DFT results

[r²SCAN+rVV10] NaInSe2 in R-3m: V/N = 23.7 Å³/atom; vs measured: volume = 23.79 Å³/atom (diffraction)
[DFT-PBEsol] HfTa6Mo5 in P4/mmm: V/N = 16.8 Å³/atom
[r²SCAN+rVV10] ScOBr in Pmmn: V/N = 20.1 Å³/atom; vs measured: volume = 20.36 Å³/atom (293 K, diffraction)
[DFT-r2SCAN] TaOBr3 in C2/m: V/N = 27.7 Å³/atom
[DFT-r2SCAN] TaPt2 in Cmcm: V/N = 16.1 Å³/atom; vs measured: volume = 15.90 Å³/atom (diffraction)
[DFT-r2SCAN] La2Ti4O11 in P63: V/N = 11.3 Å³/atom
[r²SCAN+rVV10] Pt2GeS6 in P-31m: V/N = 19.5 Å³/atom
[r²SCAN+rVV10] ordered Hg0.25Zn0.75S in P-43m: V/N = 20.8 Å³/atom
[DFT-PBEsol] Nb5NiAl2 in I4/mcm: V/N = 16.2 Å³/atom
[DFT-PBEsol] ordered ScTa0.25Nb0.75O4 in Pmm2: V/N = 11.8 Å³/atom
[r²SCAN+rVV10] AgScSe2 in R-3m: V/N = 21.7 Å³/atom
[DFT-r2SCAN] Sn4O7 in P21/c: V/N = 13.5 Å³/atom
[DFT-r2SCAN] LiMgTa2S4Cl in P-6c2: V/N = 17.4 Å³/atom
[rev-vdW-DF2] Bi3PTe2Br2 in R3m: V/N = 32.2 Å³/atom
[DFT-r2SCAN] SmGaS3 in Pnma: V/N = 21.5 Å³/atom
[DFT-r2SCAN] VS in Pnma, no spin: V/N = 13.5 Å³/atom; vs measured: VS (Pnma): volume = 14.11 Å³/atom (diffraction)
[DFT-r2SCAN] ordered Zr0.75Ti0.25N in R-3m: V/N = 11.4 Å³/atom
[r²SCAN+rVV10] V7SbO20 in P1: V/N = 12.6 Å³/atom
[r²SCAN+rVV10] In2Te3Se2 in C2/m: V/N = 31.1 Å³/atom
[DFT-r2SCAN] Cs2Rb8Cr11Te16 in P1: V/N = 36.4 Å³/atom
[DFT-r2SCAN] Ba2Pb3O8 in C2/m: V/N = 17.8 Å³/atom
[DFT-r2SCAN] ordered Ba0.5Sr0.5F2 in P4/mmm: V/N = 17.9 Å³/atom
[DFT-PBEsol] cubic antiperovskite Ca3AuN: V/N = 21.7 Å³/atom; vs measured: volume = 22.42 Å³/atom (diffraction)
[r²SCAN+U] LiPtCrO4 in P4122: V/N = 10.8 Å³/atom
[r²SCAN+rVV10] ordered TaNb2Ga0.5Al1.5 in P21: V/N = 16.6 Å³/atom
[r²SCAN+rVV10] ZnBe3Se4 in P3m1: V/N = 18.4 Å³/atom
[DFT-r2SCAN] ordered Ga0.5Al0.5I2 in Pna21: V/N = 43.8 Å³/atom
[r²SCAN+rVV10] Sr4SiBi4 in P-43n: V/N = 36.0 Å³/atom
[DFT-r2SCAN] Mg2AgAl in Fm-3m: V/N = 18.5 Å³/atom
[DFT-r2SCAN] CdGa4ON4 in R3m, spin-paired calculation: V/N = 11.9 Å³/atom
[DFT-r2SCAN] Mg2Cu3Zn in R-3m: V/N = 14.4 Å³/atom
[DFT-r2SCAN] Ba2Ta2O7 in Cmcm: V/N = 14.8 Å³/atom